First-principles data

Task: estimate the HISS+SOC result for HfNi4Au (F-43m, #216).
Answer: calculated bandgap energy 0.00 eV

Task: estimate the MACE-MPA-0 (machine-learned potential) result for MgPb5Se6 (R32, #155).
Answer: lowest optical-branch frequency at the BZ center (negative for an imaginary mode) 13.83 cm-1

Task: estimate the HSE06+D3 result for carbon dioxide (R-3m, #166) (under 1.5 GPa pressure).
Answer: average volume per atom 13.4 Å^3/atom
Measurements on CO2 (Pa-3) at ambient pressure find a volume of 14.82 Å³/atom (150 K, diffraction).

Q: What does MACE-MPA-0+D3(BJ) (machine-learned potential) give for In2AsPO6 (R3m)?
A: The formation energy from the elements is -1.64 eV atom⁻¹.